First-principles data

irarsite (IrAsS) (space group P213) by r2SCAN meta-GGA → electronic permittivity by r2SCAN 13.76
PbSb2O6-type CaSb2O6, temperature: 300, carriers: electrons, doping: 19 by AMSET in r2SCAN with spin-orbit coupling → mobility of electrons at 300 K by AMSET 69 cm²/(V s), Seebeck coefficient with 10¹⁹ electrons per cm³ at 300 K by AMSET -164 μV/K, peak power factor with electrons at 300 K by AMSET 3.3 μW/(cm K²)
LuS (space group P-6m2) by r2SCAN meta-GGA → calculated band gap 0.00 eV
CrB-type ScSi by isotropic Eliashberg theory in r2SCAN → superconducting temperature by isotropic Eliashberg theory in r2SCAN 0.0 K
(0001)-oriented Ga2Pt2Lu surface (space group P-3m1) by r2SCAN meta-GGA → surface energy 1.14 J/m2
Ag3PS4 (space group Pmn21) by r2SCAN meta-GGA → volume 21.5 Å³/atom [experiment: volume 21.32 Å³/atom (diffraction)]
NiMgP2O7 (space group C2) by r2SCAN+U → formation energy -2.48 eV/atom
Be5ZnMg6Si6O24 (space group P1) by r2SCAN meta-GGA → volume 10.8 Å³/atom